Benchmark for TlSrPS4 (Pnma)

### Volume
| source | value | notes |
|---|---|---|
| r2SCAN meta-GGA | 26.16 Å³/atom | calculated |
| r²SCAN+rVV10 | 25.31 Å³/atom | calculated |
| expt. | 25.50 Å³/atom | 293 K, diffraction |